Simulation summary

## Hf2WIrO8 (space group #65), neutral W-on-Hf antisite (W_Hf), simulation box of 24 atoms
HSE06 results
calculated largest E_g near the Fermi energy: 0.767 eV
calculated energy gap between occupied and unoccupied states: 0.767 eV
total magnetization of the cell: 2 Bohr magnetons
highest spin moment of any atom: 1.013 Bohr magnetons

## Li2SeI6 (space group #148), atomically thin sheet, 1L
r²SCAN+D4 results
E_vac − E_CBM: 4.53 eV

## Sr3SeTeS (space group #12)
PET-OMAD-S (machine-learned potential) results
volume: 30.7 Å³/atom

## Sc2CoGa (space group #225), (110) facet, 4.5 Å thick layer
MACE-MPA-0 (machine-learned potential) results
remark: not the ground state
γ_surf: 1.03 J m-2

## MnFeCo4Ni8 (space group #8)
r2SCAN results
magnetic moment per atom: 1.38 μB/atom

## Ba3Ga4Si2 (space group #12), (110) facet, 16.2 Å thick layer
r2SCAN results
work function: 3.05 eV

## La2PdAl6, (10-10) surface slab, ca. 10 Å thick, in the ordered crystal's own setting
optB88-vdW results
work function: 2.82 eV

## SrSbO3 (space group R3)
PBEsol+D3(BJ) results
hole eff. mass (directional harmonic avg.): 4.839 m_e

## Ti5Nb5Si6 (space group #8), neutral missing Si atom (v_Si) (site 1 of 4), simulation box of 48 atoms
r2SCAN results
N(E) within ~0.4 eV of E_F: 0.736 states/eV per atom

## Sc2Pd2Sn (space group R-3m), (0001) surface, 4.9 Å film
PBEsol results
work function: 2.97 eV

## Ga2AsBi (space group #122), (110) facet, 19.1 Å thick layer
r2SCAN results
average nearest-neighbor distance: 2.528 Å
slab thickness d between the centres of the outermost atoms: 17.69 Å
closest atom–atom distance: 2.418 Å

## YNiZnSi2 (space group I-4m2), (100) surface, 3.9 Å film
r2SCAN results
work function: 3.81 eV

## In6GaSb7 (space group #12), Hg on the In site (Hg_In) (site 1 of 3), 1 in every 18 substituted
r2SCAN results
N(E) within ~0.4 eV of E_F: 0.545 states/eV per atom

## Föppl-structure LiO, Cu on the Li site (Cu_Li) (site 2 of 2), 25% Cu substitution
LDA results
total magnetization of the cell: 0.000 Bohr magnetons
highest spin moment of any atom: 0.000 Bohr magnetons

## LaY3Hf4O14 (space group #166)
r2SCAN results
volume: 13.2 Å³/atom

## BaCrO4 (space group #63), (100) facet, 7.7 Å thick layer
PBEsol results
calculated VBM–CBM gap: 2.78 eV
experiment: bulk BaCrO4 (Pnma): optical gap 2.63 eV (at an unstated temperature)

## Au2AgIn (space group I-4m2), (100) surface, 10.2 Å film
r2SCAN results
γ_surf: 0.92 J m-2

## Ni2AuIn2 (space group #127), (101) facet, 12.0 Å thick layer
r²SCAN+rVV10 results
work function: 4.46 eV

## AgAl (space group #123), (100) facet, 12.8 Å thick layer
r2SCAN results
average nearest-neighbor distance: 2.773 Å
slab thickness d between the centres of the outermost atoms: 11.28 Å
closest atom–atom distance: 2.710 Å

## ZrNb2Te6 (space group C2/m), sheet, 1 layer
rVV10 results
N(E) within ~0.2 eV of E_F: 0.648 states/eV per atom

## MgMnPd14 (space group #123), neutral missing Pd atom (v_Pd) (site 2 of 5), 32-atom simulation cell, with respect to the elemental phases
PBEsol results
E_form: 1.38 eV

## Zr3GeO (space group #63), (110) facet, 10.1 Å thick layer
LDA results
N(E) within ~0.2 eV of E_F: 0.744 states/eV per atom

## Mn2Ag2AlS6 (space group #12)
HSE06 results
N(E) within ~0.4 eV of E_F: 0.141 states/eV per atom
degree of spin polarisation around E_F: 99.86 %
highest spin moment of any atom: 3.533 Bohr magnetons

## Ba4GeP (space group #123), C on the P site (C_P), 1 in every 4 substituted
PBEsol results
N(E) within ~0.4 eV of E_F: 0.577 states/eV per atom

## Ba3Sc2BiO9 (space group #164), neutral missing Ba atom (v_Ba) (site 2 of 2), 30-atom simulation cell, with respect to the elemental phases
r2SCAN results
E_form: 10.38 eV

## MgCdZn2O4 (space group P-42m), neutral Zn vacancy, 32-atom cell, from the pure elements
r2SCAN results
E_form: 6.22 eV

## AuGa2Se4 (space group P-42m), Fe substituting for Ga, 1 in 8
r²SCAN+rVV10 results
energy of substitution: 1.65 eV

## YNpSb2 (space group #123)
LDA results
magnetic moment per atom: 0.98 μB/atom

## FePt4Pd4 (space group I4/mmm), neutral C interstitial, 27-atom cell
MS1 results
N(E) within ~0.4 eV of E_F: 0.890 states/eV per atom
degree of spin polarisation around E_F: -14.41 %
highest spin moment of any atom: 3.478 Bohr magnetons

## CsIBr2 (space group R-3m), (10-10) surface, 14.8 Å film
HSE12 results
calculated minimum direct band gap: 3.328 eV

## Y3InO (space group P63/mmc), neutral In vacancy, 30-atom cell
TM results
N(E) within ~0.4 eV of E_F: 0.980 states/eV per atom

## La6IrCo (space group #148)
PET-OMat-S (machine-learned potential) results
compression modulus: 35 GPa